Computed values

HSE06+D3(BJ) run on tin disulfide (SnS2) in R-3m, rhombohedral, (0001) plane strained biaxially by +0.8% finished: calculated smallest direct gap = 2.520 eV, energy relative to the unstrained cell = 1.473 meV/atom, mean in-plane stress, positive in tension = 1.332 GPa [lab value: unstrained SnS2 (P-3m1): smallest direct gap 2.88 eV (optical measurement)]
r²SCAN run on Rb4H4TeS3 in P1, triclinic, keeping the K4H4TeS3 lattice finished: calculated smallest direct gap = 1.522 eV
vdW-DF-cx run on ordered Ga0.5Al0.5P0.25Sb0.5As0.25 in C2, monoclinic finished: calculated smallest direct gap = 0.896 eV
DD-r2SCANH run on YAgS2 in P-3m1 finished: calculated smallest direct gap = 2.832 eV
r²SCAN run on ScCuSe2 in R-3m, rhombohedral finished: calculated smallest direct gap = 1.781 eV
r2SCAN50 run on MgInAlO4 in R3m, rhombohedral, uniaxial [0001] strain of +1% finished: calculated smallest direct gap = 7.865 eV
PBEsol+D3 run on RbKCaSnO4 in P2/m, monoclinic, (001) plane strained biaxially by -1.5% finished: calculated smallest direct gap = 2.229 eV
rVV10 run on NOClF4 in I4cm, tetragonal, at 3 GPa finished: calculated smallest direct gap = 2.138 eV
PBEsol+D3(BJ) run on Rb2BiSbO4 in C2, -3% uniaxial strain along [100] finished: calculated smallest direct gap = 2.030 eV
TASK run on Ga2BP3 in P3m1, trigonal, uniaxial strain ∥ [0001]: +2.4%, transverse dimensions constant finished: calculated smallest direct gap = 1.520 eV
HSE06 run on ordered In0.6Al0.4As0.2Sb0.8 in R3m, rhombohedral, at 3 GPa finished: calculated smallest direct gap = 0.499 eV
HSE06 run on B2PAs in P-4m2, tetragonal, at 4 GPa finished: calculated smallest direct gap = 1.975 eV
r2SCAN0 run on magnesium gallium selenide (MgGa2Se4) in Fd-3m, cubic, keeping the MgSc2Se4 lattice finished: calculated smallest direct gap = 2.231 eV [lab value: unstrained MgGa2Se4 (defect chalcopyrite-like, tetragonal, I-4): band gap 2.96 eV (powder, 300 K, UV-Vis-NIR diffuse reflectance)]
GFN1-xTB (tight binding) run on zinc-blende SiGe in F-43m, +1.5% shear strain between [001] and [110] finished: calculated smallest direct gap = 1.815 eV
HSE06 run on chalcopyrite magnesium silicon nitride, (001) plane strained biaxially by +1% finished: calculated smallest direct gap = 4.953 eV [lab value: MgSiN2 (Pna21): smallest direct gap 6.35 eV (film, optical transmittance)]
CAM-B3LYP run on Ga2GeTe in I-42d, tetragonal finished: calculated smallest direct gap = 3.085 eV
B3LYP run on Mg2BN2Br in C2/c, monoclinic, at 2 GPa finished: calculated smallest direct gap = 5.666 eV
HSE06 run on tin monosulfide (SnS) in P3m1, trigonal finished: calculated smallest direct gap = 1.831 eV [lab value: SnS (orthorhombic puckered-layer (Pmcn), Pnma): smallest direct gap 1.28 eV (300 K, polarized reflection/transmission)]
HSE06 run on LiSb3O4Cl2 in Amm2, orthorhombic, (100) plane strained biaxially by +3% finished: calculated smallest direct gap = 3.387 eV, energy relative to the unstrained cell = 10.70 meV/atom, mean in-plane stress, positive in tension = 3.157 GPa
MVS run on Ca2PtO4 in Imma, orthorhombic finished: calculated smallest direct gap = 2.068 eV
HSE06 run on Ba2InO3F in P4/nmm, tetragonal, (001)-plane biaxial strain: +2%, cell clamped out of plane finished: calculated smallest direct gap = 4.103 eV
HSE06 run on silica (SiO2) in Cc, monoclinic, (010) plane strained biaxially by +0.8% finished: calculated smallest direct gap = 7.482 eV [lab value: unstrained SiO2 (P42/mnm): optical gap 8.75 eV (single crystal, 290 K, optical absorption threshold)]
evGW0@r2SCAN run on Na2AgBi in Cmcm, orthorhombic finished: calculated smallest direct gap = 0.933 eV
HISS run on ordered CdS0.6Te0.4 in I-4m2, tetragonal finished: calculated smallest direct gap = 1.697 eV